DFT results

Crystal & Symmetry & Method & Calculated band gap [eV] & observed \\
\hline
Li2HgGeSe4 & I-42m & HSE06 hybrid DFT & 1.89 & Li2HgGeSe4 (orthorhombic, Pmn21): band gap = 2.27 eV \\
triclinic MgMo$_{3}$S$_{4}$ & P$\bar{1}$ & TASK & 1.52 & - \\
cubic CuTi$_{2}$S$_{4}$ & - & r2SCAN meta-GGA & 0.00 & band gap = 0 eV (spinel, metallic, no gap) \\
W3Mn3B4 & Amm2 & r2SCAN meta-GGA & 0.00 & - \\
rhombohedral As$_{2}$Te$_{2}$Se & R$\bar{3}$m & HSE06 hybrid DFT & 0.88 & As2Te2Se (amorphous): optical gap = 0.83 eV (298 K, photon energy where absorption coefficient is about 8 cm-1, optical transmission) \\
β-NaFeO2-type LiInS$_{2}$ & - & DD-RSH-CAM with spin-orbit coupling & 4.09 & band gap = 3.57 eV (orthorhombic wurtzite-type (beta-NaFeO2 type), single crystal, 300 K, optical absorption edge) \\
cubic GeSi$_{7}$ & P$\bar{4}$3m & r2SCAN+rVV10 & 0.54 & - \\
monoclinic Sn$_{2}$SeS & P2$_{1}$/m & an optimally tuned hybrid with spin-orbit coupling & 0.93 & - \\
tetragonal CrNi$_{4}$ & I4/m & r2SCAN meta-GGA & 0.00 & - \\
monoclinic Na$_{2}$Cd(SO$_{4}$)$_{2}$·2H$_{2}$O & P2$_{1}$/c & r2SCAN+rVV10 & 4.97 & - \\
rhombohedral SrB$_{2}$S$_{4}$ & R$\bar{3}$ & r2SCAN meta-GGA & 3.32 & - \\
BiSeI & Pnma & r2SCAN+rVV10 & 1.81 & band gap = 1.31 eV (single crystal, optical measurement) \\